Simulation summary

With r2SCAN meta-GGA, we obtain for Y<sub>3</sub>Cu<sub>2</sub>Ga (space group P-3m1) a density of 5.95 g/cm³, an energy above competing phases of 42 meV/atom, a cohesive energy of 4.21 eV/atom and a states at Fermi level of 0.54 per eV per atom.
With r²SCAN+U+rVV10, we obtain for fingerite (Cu<sub>11</sub>V<sub>6</sub>O<sub>26</sub>) an energy of formation of -1.55 eV/atom.
With r²SCAN+rVV10, we obtain for ordered ZnTe<sub>0.75</sub>Se<sub>0.25</sub> (space group P-43m) a shear modulus of 26 GPa and a Young's modulus of 68 GPa.
With r2SCAN meta-GGA, we obtain for NaWO<sub>2</sub>(AsO<sub>4</sub>) (space group Pna2<sub>1</sub>) a net moment of 0.00 μB/atom.
Calculations on chalcopyrite BeSiAs<sub>2</sub> with HSE06 hybrid DFT yield a calculated least direct gap of 1.64 eV and a calculated band gap with spin-orbit coupling of 1.54 eV.
Calculations on lanthanum ditelluride (space group P-3m1) with vdW-DF3-opt2 yield a volume of 38.9 Å³/atom. When LaTe2 (P4/nmm) is measured, the volume is 31.74 Å³/atom (diffraction).
With r²SCAN+rVV10, we obtain for caesium hexachlorogermanate (space group Fm-3m) a calculated band gap of 2.52 eV.
With r2SCAN meta-GGA, we obtain for the rutile-type ruthenium oxide(110) surface a surface energy of 1.25 J/m2.
With RPBE, we obtain for the dibarium silicide(001) surface (space group Pnma) an adsorption energy of O by RPBE of -1.50 eV.
With r2SCAN meta-GGA, we obtain for Ti<sub>2</sub>Co<sub>3</sub>Sn<sub>2</sub> (space group R3m) (remark: another defect is cheaper) an energy of the cheapest swap of two unlike atoms of 1.71 eV.
With r²SCAN+rVV10, we obtain for the ordered MgTe<sub>0.75</sub>Se<sub>0.25</sub>(010) surface (space group Pmn2<sub>1</sub>) an ionization energy of 5.96 eV.
With HSE06+D3, we obtain for Cu2SnSeS2 (space group Cmc21) a net moment of 0.00 μB/atom.
Calculations on the RbTb<sub>2</sub>Ag<sub>3</sub>Te<sub>5</sub>(150) surface (space group Cmcm) with r²SCAN+rVV10 yield a surface energy of 0.45 J/m2.
With r²SCAN+rVV10, we obtain for the (10-17) surface of BaGdO2 (space group R-3m) a surface energy of 0.78 J/m2.
Calculations on Cu2CdSiSe4 (space group Pmn21) (element: Cu) with r²SCAN, initial state alone yield a mean initial-state estimate of the Cu 2p3/2 binding energy of 931.19 eV and a range of the initial-state estimates of Cu 2p3/2 over the sites of 0.00 eV.
With r2SCAN meta-GGA, we obtain for L12 Fe<sub>3</sub>Ga a shear modulus of 62 GPa and a Young's modulus of 166 GPa.